Simulation summary

hybrid DFT (HSE06) predicts that LiScSnO₄ [Imma, #74] has a computed E_g of 4.64 eV.
DFT (r2SCAN) gives Mo₂Be₃Si [P6₃/mmc, #194] a K_0 of 220 GPa.
DFT (r2SCAN) predicts that BaC₆ [P6₃/mmc, #194] has a modulus of rigidity (G) of 93 GPa and a modulus of elasticity in tension of 230 GPa.
DFT (r2SCAN) predicts that HfGeTe [P4/nmm, #129] has a magnetic moment per atom of 0.00 μ_B/atom.
r2SCAN+rVV10 predicts that Cs₂S₃ [Cmc2₁, #36] has a ρ_calc of 3.60 g/cm^3, a signed distance to the hull of all other phases (positive above) of -38 meV atom⁻¹ and an E_coh of 3.18 eV/atom. Measurements on it find a density of 3.47 g/cm³.
DFT (r2SCAN) gives NbBeSi [Pnma, #62] a ρ_calc of 5.71 g/cm^3, an E_coh of 5.46 eV/atom and an electronic density of states at the Fermi level N(E_F) of 0.35 per eV per atom.
DFT (r2SCAN) gives RbBa₂Nb₃O₁₀ [Cm, #8] a magnetic moment per atom of 0.00 μ_B/atom.
r2SCAN+rVV10 gives TaSeS [P63mc] a ρ_calc of 7.75 g/cm^3 and an electronic density of states at the Fermi level N(E_F) of 0.50 per eV per atom.
r2SCAN+rVV10 predicts that MgInBr₃ [Pnma, #62] has a magnetic moment per atom of 0.00 μ_B/atom.
DFT (r2SCAN) predicts that HfIr₂Sn₂Sb [R3m, #160] has a magnetic moment per atom of 0.00 μ_B/atom.
r2SCAN+U gives MgVO₃ [P1̄, #2] an E_form of -2.73 eV/atom.
DFT (PBE) predicts that NbOF [R3m, #160] has an E_form of -2.36 eV/atom.
DFT (PBE) gives NiTi₃S₆ [R3̄, #148] a volume of 17.0 Å3/atom. Experiment gives it a volume of 16.95 Å³/atom (diffraction).
DFT (r2SCAN) predicts that Zr₃Ni [Pm3̄n, #223] has a magnetic moment per atom of 0.00 μ_B/atom.
DFT (PBE) gives KEu₂TaO₅ [Immm, #71] a ρ_calc of 7.09 g/cm^3, a signed distance to the hull of all other phases (positive above) of 10 meV atom⁻¹ and an E_coh of 5.91 eV/atom.
DFT (r2SCAN) predicts that melanothallite (Cu₂OCl₂) has a signed distance to the hull of all other phases (positive above) of 5 meV atom⁻¹.